Simulation summary

Q: What does HSE06 give for CdZnSeTe (#25) (+3% biaxial strain in the (001) plane)?
A: The calculated bandgap is 1.48 eV.

Task: estimate the r2SCAN result for RuRh2Pt (#139).
Answer: calculated bandgap 0.00 eV

Task: estimate the PBEsol result for MgZnGeS4 (#82) (on the lattice of CdZnGeS4).
Answer: calculated bandgap 2.28 eV

Q: What does r2SCAN+D3(BJ) give for alpha-Si3N4 (+4.5% biaxial strain in the (11-20) plane)?
A: The calculated bandgap is 4.92 eV.
Measurements on unstrained Si3N4 (P31c) find an optical gap of 5.6 eV (powder, diffuse reflectance edge).

Task: estimate the PBEsol+DMFT result for HfPtNiGa (#187).
Answer: calculated bandgap 0.00 eV

Q: What does HSE06 give for YLiSSe (Cmm2)?
A: The calculated bandgap is 2.87 eV.

Task: estimate the rVV10 result for TiMoSSe3 (#156) (+1.6% biaxial strain in the (0001) plane, other dimensions held).
Answer: calculated bandgap 0.00 eV

Q: What does HSE06 give for CoO (#131) (on the lattice of CrO) (remark: doubtful)?
A: The calculated bandgap is 0.30 eV.